GGA-PBEsol gives BiTlF6 (Fm-3m, cubic) (+2.4% uniaxial deformation along [001], cell otherwise fixed) a calculated band gap E_g of 1.9 eV. HSE06 hybrid DFT predicts that Ga8P7Sb (I-42m, tetragonal) has a calculated band gap E_g of 1.9 eV. GGA-PBEsol gives Ta6W (C2/m, monoclinic) ((010) in-plane biaxial strain of +4.5%) a calculated band gap E_g of 0.0 eV. r2SCAN meta-GGA predicts that ScInN2 (P3m1, trigonal) (-3.6% uniaxial deformation along [0001], cell otherwise fixed) has a calculated band gap E_g of 1.3 eV. HSE06 hybrid DFT gives ScU3Cu8Si8 (I4mm, tetragonal) ((001) in-plane biaxial strain of +1.5%) a calculated band gap E_g of 0.0 eV. As measured, unstrained Cu2ZnGeS4 (I-4) has a band gap of 2.11 eV (10 K, optical transmission). HSE06 hybrid DFT gives kesterite Cu2ZnGeS4 (I-4) (-3% uniaxial strain along [110], other dimensions held) a calculated band gap E_g of 2.1 eV. HSE06 hybrid DFT gives Pb2FeTaO6 (Pmm2) (+2% uniaxial strain along [001], other dimensions held) (remark: not the ground state) a calculated band gap E_g of 2.4 eV. r2SCAN meta-GGA gives Sb3AsSeS2 (Cm, monoclinic) (using the Tl3AsSeS2 cell parameters) a calculated band gap E_g of 0.0 eV. r2SCAN meta-GGA gives Hg2Zn3STe4 (R3m, rhombohedral) (remark: doubtful: the gap is so narrow that the bands may be crossed or inverted) a calculated band gap E_g of 0.0 eV. DFT-LDA gives InAl2NAs2 (P3m1, trigonal) a calculated band gap E_g of 0.0 eV. In the lab, unstrained CrB (orthorhombic, Bf type, Cmcm) shows a band gap of 0 eV (metallic, no gap). MGGAC predicts that orthorhombic chromium monoboride ([001]–[100] shear strain: +1.5%) has a calculated band gap E_g of 0.0 eV. DFT-LDA predicts that CoPt3Ni2Si3 (Imm2) (+1.5% uniaxial strain along [001]) has a calculated band gap E_g of 0.0 eV.